Computed values

crystal  symmetry  system  observed  theory  remark  result
cubic CdS  #216  -  CdS (P63mc): bulk modulus = 62 GPa  GGA-PBE  -  bulk elastic modulus 53 GPa
Tl4Ta2S11  #2  -  -  HSE  -  calculated band gap 2.34 eV
Y3Ga5O12  Ia-3d  -  Debye temperature = 585 K (garnet, from elastic constants)  HSEsol  -  Debye temperature 589 K
Ba2CuTeO6  #12  -  -  optB86b-vdW  in its own antiferromagnetic order  magnetic moment per atom 0.00 μB per atom
pyrite-type OsTe2  -  -  -  revTPSS  -  calculated band gap 0.00 eV
LaRu4P12  #204  -  -  rVV10  -  elastic stiffness coefficient c33 273 GPa; elastic stiffness coefficient c44 98.6 GPa; elastic stiffness coefficient c66 98.6 GPa
La3S4  I-43d  -  volume = 23.52 Å³/atom (diffraction)  r2SCANh  -  average volume per atom 23.9 A^3/atom
Na2In2GeS6  Cc  on the r2SCAN+rVV10 structure  band gap = 3.17 eV (powder, 298 K, UV-vis diffuse reflectance)  an optimally tuned hybrid with spin-orbit coupling  -  calculated minimum direct energy gap 4.22 eV
L21 Ni2HfGa  -  -  a = 6.045 Å (diffraction)  PBE0  -  cell length a 6.039 angstrom
LiYbW2O8  P2/c  -  volume = 11.82 Å³/atom (diffraction)  GGA-PBEsol  -  average volume per atom 11.9 A^3/atom
CaB6  #221  -  band gap = 1.15 eV (cubic hexaboride, single crystal, ARPES combined with RIXS and x-ray absorption)  vdW-DF3-opt2  -  calculated band gap 0.00 eV
mullite-type BiMn2O5  -  -  -  r2SCAN0  -  spin magnetic moment of Mn 3.32 μB
tetradymite-type Sb2Te2Se  -  -  volume = 30.32 Å³/atom (302 K, diffraction)  SCAN  -  average volume per atom 31.5 A^3/atom
Ag5IO6  #167  on the r2SCAN structure  band gap = 1.4 eV (optical)  mBJ  -  calculated band gap 1.07 eV
α-Rh2O3  -  -  a = 5.11, c = 13.83 Å (D5_1 type (corundum))  r²SCAN  -  cell length a 5.138 angstrom; c 13.890 angstrom
Ni  -  -  saturation moment per atom = 0.606 μB (fcc, 0 K)  GGA-PBE  -  magnetic moment per atom 0.64 μB per atom
rhombohedral B4C  -  -  -  r²SCAN  -  average volume per atom 7.4 A^3/atom
KPb2Cl5  #14  -  -  HSEsol  it relaxed far from the starting structure; without LO-TO splitting  highest phonon wavenumber at q = 0 (without LO–TO splitting) 219 1/cm
Tl4PbTe3  #140  -  a = 8.841, c = 13.056 Å (tetragonal, X-ray diffraction)  optB88-vdW  -  cell length a 8.962 angstrom; c 13.357 angstrom
BaZnOS  #63  -  a = 3.962, b = 12.854, c = 6.117 Å (240 K, diffraction, on the paper's own axes)  r2SCAN0  -  cell length a 3.953 angstrom; b 12.856 angstrom; c 6.106 angstrom
vacancy-ordered double perovskite Cs2SnBr6  Fm-3m  -  -  BLYP  -  enthalpy of formation -1.26 eV atom⁻¹
Rb3Sb2Br9  #164  -  a = 7.939, c = 9.718 Å (diffraction)  vdW-DF3-opt2  -  cell length a 7.720 angstrom; c 9.600 angstrom
ferroelectric NaNO2  -  -  formation enthalpy = -358.7 kJ/mol (298 K)  vdW-DF2  -  enthalpy of formation -0.98 eV atom⁻¹
CeMoO4Cl  Pc  -  -  r2SCANh  -  cell length a 9.555 angstrom; b 5.822 angstrom; c 7.916 angstrom; angle between the a and c axes 90.02 degrees
B2 YIr  Pm-3m  -  formation enthalpy = -132 kJ/mol (powder, direct synthesis calorimetry at 1473 K)  optB86b-vdW  -  enthalpy of formation -0.83 eV atom⁻¹
sigma-phase Ta2Al  -  -  -  r2SCAN-L  -  average volume per atom 17.0 A^3/atom
LiCuVO4  Imma  -  -  PBE+U  -  enthalpy of formation -1.95 eV atom⁻¹
Cs2AgBiCl6 double perovskite  -  -  volume = 31.43 Å³/atom (293 K, diffraction)  AM05  -  average volume per atom 31.5 A^3/atom
TiOCl  #59  -  bulk modulus = 31 GPa (orthorhombic layered oxyhalide, ambient-pressure phase, 300 K, synchrotron x-ray powder diffraction)  PBE+D3  -  bulk elastic modulus 42 GPa
TeI4  I41/amd  -  -  B3LYP  it relaxed far from the starting structure  calculated band gap 3.36 eV
Fe3Al2Si4  #63  -  -  GGA-PBE  -  enthalpy of formation -0.43 eV atom⁻¹
KYbSiS4  P21  -  -  revPBE  -  enthalpy of formation -1.21 eV atom⁻¹